Crystal & Symmetry & Case & Theory & Remark & Result & experiment \\
\hline
β-indium(II) selenide & P63/mmc, no. 194 & neutral In vacancy (VIn), In-rich limit, 32-atom supercell & PBE+D3 & doubtful: it includes the strain energy of another functional's geometry & formation energy E_f 2.53 eV & - \\
Sb & - & (0001) film, about 15 Å thick, with Bi for the outermost Sb & HSEsol & doubtful: the k-mesh, or the interpolation on it, may be too coarse & E_vac − E_F 4.03 eV & - \\
monoclinic Sc2Zn2InGaO8 & Cm, no. 8 & neutral Sc vacancy (VSc) (site 1 of 2), 28-atom supercell & PW91 & - & net spin magnetization integrated over the cell 3 μ_B; largest atomic spin magnetic moment 0.631 μ_B & - \\
monoclinic Si4GeSn3 & P2, no. 3 & - & PBE & - & cell parameter a 5.916 Å; unit-cell parameter b 5.977 Å; lattice constant c 5.934 Å & - \\
monoclinic InGa3As4(010) surface & Cm, no. 8 & film thickness 10.4 Å & WC & - & ionization energy 5.06 eV & - \\
Ti3SeS2 & P-6m2 & - & AM05 & - & electronic DOS in a window of about ±0.4 eV centered on the Fermi energy 0.323 states/eV per atom & - \\
SnSiS4 & P-4m2 & neutral Si vacancy, 24-atom cell & HSE06 & doubtful: the moment doesn't fit the electron count, so bands are partly filled on this k-mesh & calculated largest energy gap near the Fermi level 0.576 eV; calculated ε(lowest unoccupied) − ε(highest occupied) 0.000 eV; net spin magnetization integrated over the cell 3.5 μ_B; largest atomic spin magnetic moment 0.443 μ_B & - \\
PbF2 & Fm-3m & - & PBEsol & - & calculated largest energy gap near the Fermi level 4.228 eV; calculated ε(lowest unoccupied) − ε(highest occupied) 4.228 eV & band gap 5.84 eV (298 K, reflectance) \\
orthorhombic GaAl3PSb3 & Amm2, no. 38 & - & PBE & - & cell parameter a 4.271 Å; unit-cell parameter b 8.552 Å; lattice constant c 12.07 Å; density ρ 4.119 g cm⁻³; avg. NN distance r_NN 2.545 Å; average nearest-neighbor distance around Sb (CN = 4) 2.665 Å & - \\
trigonal GaAl2PAs2 & P3m1, no. 156 & neutral As vacancy (VAs) (next to 3 Al and 1 Ga), biaxially strained by +1.5% in the (0001) plane (ordered-cell indices), supercell of 24 atoms & r²SCAN & - & calculated ε(lowest unoccupied) − ε(highest occupied) 0.000 eV & - \\
ScAu2 & - & (001) thin film, thickness ~13 Å, Cu replacing the outermost Au atoms & PBEsol+SOC & doubtful & electronic DOS in a window of about ±0.2 eV centered on the Fermi energy 0.640 states/eV per atom & - \\
Co & Fm-3m & (001) surface, 3.5 Å film & RPBE & - & E_vac − E_F 3.19 eV & Co (fcc, Fm-3m): work function 5 eV \\
tetragonal BeFeNi2(110) surface & P4/mmm, no. 123 & film thickness 3.6 Å & PBE & - & E_vac − E_F 4.75 eV & - \\
rock-salt zirconium(III) nitride & - & C-on-N substitution (CN), 25% C substitution & PBE & - & electronic DOS in a window of about ±0.4 eV centered on the Fermi energy 0.292 states/eV per atom & - \\
monoclinic Ga2AsP(010) surface & Cm, no. 8 & film thickness 5.9 Å & PBE+D3(BJ) & - & calculated direct band gap 1.351 eV & GaP0.5As0.5 (alloy, F-43m): smallest direct gap 2.04 eV (polycrystal, 1e+17 carriers per cm³, 300 K, electroreflectance) \\
trigonal lutetium(III) fluoride(11-20) surface & P-3m1, no. 164 & film thickness 3.9 Å & PBE & - & specific surface energy 0.15 J m-2 & - \\
tetragonal Hf4Si4P2ICl & I4mm, no. 107 & - & PBEsol & - & formation enthalpy -0.79 eV atom⁻¹ & - \\
Sn2GeSe6 & P-31m & - & PET-OMAD-S+D3(BJ) (machine-learned potential) & - & cell volume per atom 22.5 Å3/atom & - \\
tetragonal TiWRu2(110) surface & P4/mmm, no. 123 & film thickness 10.4 Å & PBE & - & calculated electronic band gap 0.00 eV & - \\
rhombohedral silver indium ditelluride(11-20) surface & R-3m, no. 166 & film thickness 4.2 Å & r²SCAN & - & ionization energy 5.56 eV & - \\
ZrCu5 & F-43m & neutral Cu vacancy (16-fold site), 24-atom cell, Zr-rich & PET-OMAD-S (machine-learned potential) & - & formation energy E_f 1.60 eV & - \\
fcc elemental cadmium(111) surface & - & film thickness 17.7 Å & PBEsol & - & electronic DOS in a window of about ±0.2 eV centered on the Fermi energy 0.330 states/eV per atom & - \\
cubic calcium titanium trioxide & - & - & PBEsol & - & cell parameter a 3.841 Å & a = 3.897 Å (cubic perovskite, high-temperature phase, above about 1400 C) \\
TiGeCSi & P3m1 & neutral C vacancy, 36-atom cell, from the pure elements & PBEsol & - & formation energy E_f 0.46 eV & - \\